DFT results

Crystal	Space group	Case	Theory	Remark	Result	experimental value
hexagonal dinickel silicide	-	at 15 GPa	GFN1-xTB (tight binding)	-	cell volume per atom 11.0 Å3/atom	Ni2Si (P63/mmc) at ambient pressure: volume 10.22 Å³/atom (diffraction)
BiTl₂Rb	#225	+0.8% equibiaxial strain in (001)	PBE	-	cell volume per atom 35.8 Å3/atom	-
GeSe2	P-3m1	-	optB88-vdW	without LO-TO splitting	highest-frequency Γ mode without LO–TO splitting 257 cm-1	-
ScAlO₃ (scandium aluminate)	#155	using the GaAlO₃ cell parameters	AM05	-	harmonic average of the effective mass of holes over crystal directions 2.453 m_0	-
Al3As2Sb	P3m1	-	SevenNet-l3i5 (machine-learned potential)	-	Hill-averaged shear modulus G_H 26.55 GPa; E_VRH 69.12 GPa; elastic tensor component C11 93.85 GPa; elastic tensor component C12 39.67 GPa; elastic tensor component C13 37.37 GPa; elastic tensor component C33 107.1 GPa	-
Hg₄CdS₅	#119	-	Stillinger-Weber (force field)	-	elastic tensor component C44 32.14 GPa; Poisson's ratio (Hill) 0.321; polycrystalline P-wave velocity 3.809 km s⁻¹; transverse sound velocity v_t of the polycrystalline aggregate 1.956 km s⁻¹; elastic Debye temperature θ_D 222.9 K	-
Ti₃WHfC₅	#160	+2% strain applied along the [0001] axis	PBEsol	-	D(E) averaged from about 0.2 eV below to about 0.2 eV above E_F 0.217 states/eV per atom; E_strained − E_unstrained 5.685 meV/atom; uniaxial stress (tension positive) 8.936 GPa	-
Fe₄Se₃Te	#25	+1% equibiaxial strain in (001)	SevenNet-l3i5 (machine-learned potential)	-	E_strained − E_unstrained -0.033 meV/atom; mean in-plane normal stress in the tension-positive convention 2.089 GPa	-